First-principles data

According to SevenNet-0 (machine-learned potential), stannite Cu2ZnGeS4 (I-42m) has a volume of 19.1 Å³/atom. At the r²SCAN+D3(BJ) level, α-oxygen (under an applied pressure of 3 GPa) shows a volume of 13.4 Å³/atom. According to DFT-PBEsol, the Ni-Cu-Ag compound NiCu3Ag2 (No. 164) (uniaxially strained by +1% along [0001]) has a volume of 13.1 Å³/atom. At the SevenNet-l3i5 (machine-learned potential) level, A15 Zr3Sn shows a volume of 22.5 Å³/atom. As measured, it has a volume of 22.31 Å³/atom (diffraction). According to SevenNet-0 (machine-learned potential), La2CoAg3Si4 (C222) (remark: not the ground state) has a volume of 19.1 Å³/atom. According to OFR2, germanium carbide (GeC) (No. 166) ((10-10)-plane biaxial strain: -1.5%) has a volume of 12.0 Å³/atom. According to DFT-HSE06, Cu2InAuSn2 (P-4m2) has a volume of 20.4 Å³/atom. According to MACE-MPA-0 (machine-learned potential), L12 CrNi3 has a volume of 11.3 Å³/atom. At the DFT-r2SCAN level, B2 NiMn (Pm-3m) (-1.6% uniaxial strain along [110]) shows a volume of 12.4 Å³/atom. Experimentally, unstrained NiMn (Pm-3m) has a volume of 13.23 Å³/atom (diffraction). According to DFT-PBEsol, RbPI6 (No. 12) has a volume of 42.6 Å³/atom. According to PBEsol+D3, BaSrTeBr2 (No. 10) has a volume of 35.8 Å³/atom. At the MS-PBEl level, B11 TiAu (P4/nmm) shows a volume of 16.7 Å³/atom. Experiment gives TiAu (Pm-3m) a volume of 17.23 Å³/atom (diffraction). At the DFT-PBEsol level, Ba2Ag2PAs (No. 38) shows a volume of 25.9 Å³/atom. According to DFT-HSE06, cristobalite-type AlPO4 (I-4) (-3% biaxial strain in the (001) plane) has a volume of 15.2 Å³/atom. In the lab, unstrained AlPO4 (P3221) shows a volume of 12.88 Å³/atom (298 K, diffraction). At the DFT (LDA) level, the magnesium cadmium sulfide MgCdS2 (No. 160) shows a volume of 22.8 Å³/atom. At the DFT-PBEsol level, Zr4PtCu (Cmmm) shows a volume of 19.1 Å³/atom. At the MACE-MPA-0 (machine-learned potential) level, the Fe-Ni-Pd compound FeNiPd7 (No. 42) shows a volume of 14.6 Å³/atom. At the AM05 level, the Pt-Pd-Ga compound Pt2PdGa (No. 123) shows a volume of 14.6 Å³/atom. At the TM level, the rubidium cesium hydride Rb4CsH5 (No. 166) shows a volume of 26.9 Å³/atom. At the DFT-r2SCAN level, the francium platinum hydride FrPtH2 (No. 63) shows a volume of 23.3 Å³/atom. At the PET-OMat-S (machine-learned potential) level, the cobalt cadmium boride Co3Cd2B2 (No. 65) shows a volume of 11.9 Å³/atom. At the r²SCAN+SOC level, the yttrium platinum antimonide YPt6Sb (No. 123) shows a volume of 16.9 Å³/atom. At the optPBE-vdW level, BSe (P63mc) shows a volume of 15.5 Å³/atom. At the DFT-PBEsol level, ZnGa2 (Fm-3m) shows a volume of 17.8 Å³/atom.